Q: What does GGA-PBEsol give for VPO5 (space group P4/nmm)?
A: The theoretical smallest direct gap is 1.745 eV.

Task: estimate the r2SCAN+rVV10 result for tetragonal beryllium cadmium oxide Be₃CdO₄ (space group I-42m, no. 121) (lattice parameters set to Be₃MgO₄ values) (remark: doubtful).
Answer: hole mass (harmonic mean over directions) 1.093 m_e

Q: What does GGA-PBEsol give for BaMnAu2 (space group P4/mmm) (+1% biaxial strain in the (110) plane)?
A: The lattice constant a is 3.434 Å, the lattice constant c is 7.562 Å, the density is 10.92 g/cm³, the mean distance to the nearest neighbour is 2.935 Å, the shortest distance from Au to its first shell of neighbours is 2.786 Å and the longest distance from Au to its first shell of neighbours is 2.824 Å.

Q: What does HSE give for a sheet of GeSe (+2% uniaxial strain in its plane, at right angles to a shortest lattice vector)?
A: The theoretical smallest direct gap is 1.348 eV.

Measurements on Nb2O5 (P2/m) find a band gap of 3.1 eV (monoclinic, powder, diffuse reflectance spectroscopy).
Task: estimate the PBE0@PBE result for Nb2O5 (space group P2/m).
Answer: theoretical band gap 4.24 eV

Task: estimate the MACE-MPA-0 (machine-learned potential) result for trigonal copper cadmium tin oxide Cu₂CdSnO₄ (space group P-31m, no. 162).
Answer: bulk modulus 105 GPa

Q: What does r²SCAN give for a two-dimensional (2D) nanosheet of SnGe₂TeS₂Se₃ (lattice parameters set to SnPt₂TeS₂Se₃ values) (remark: doubtful)?
A: The work function is 5.68 eV.

Task: estimate the r²SCAN result for KSrZrNbO6 (space group P4/nmm) (remark: doubtful).
Answer: electron effective mass 0.46 electron masses

In experiments on InSe (P63/mmc), the highest zone-centre phonon is 227 cm⁻¹ (micro-Raman at room temperature).
Task: estimate the r2SCAN+D3(BJ)-ATM result for β-indium(II) selenide (space group P6₃/mmc, no. 194) (remark: without LO-TO splitting).
Answer: highest zone-center phonon 228 cm⁻¹

Task: estimate the GGA-PBEsol result for monoclinic hafnium titanium chromium nitride Hf₃Ti₂CrN₆ (space group Pm, no. 6).
Answer: density of states within about 0.4 eV of the Fermi level 0.395 states/eV per atom, spin polarisation near the Fermi level 0.31 % and largest spin moment on one atom 1.885 μB

Task: estimate the GGA-PBEsol result for monoclinic Ta₂O₄S (space group C2/m, no. 12).
Answer: shortest distance from O to its first shell of neighbours 1.871 Å and longest distance from O to its first shell of neighbours 1.935 Å

When GaMn3 (cubic D0_3, Fm-3m) is measured, the saturation moment per atom is 0.133 μB (film, 300 K, on V-buffered MgO, possible atomic disorder).
Q: What does GGA-PBEsol give for cubic GaMn₃ (space group Fm-3m, no. 225) (remark: not the ground state)?
A: The magnetic moment is 0.79 μB per atom.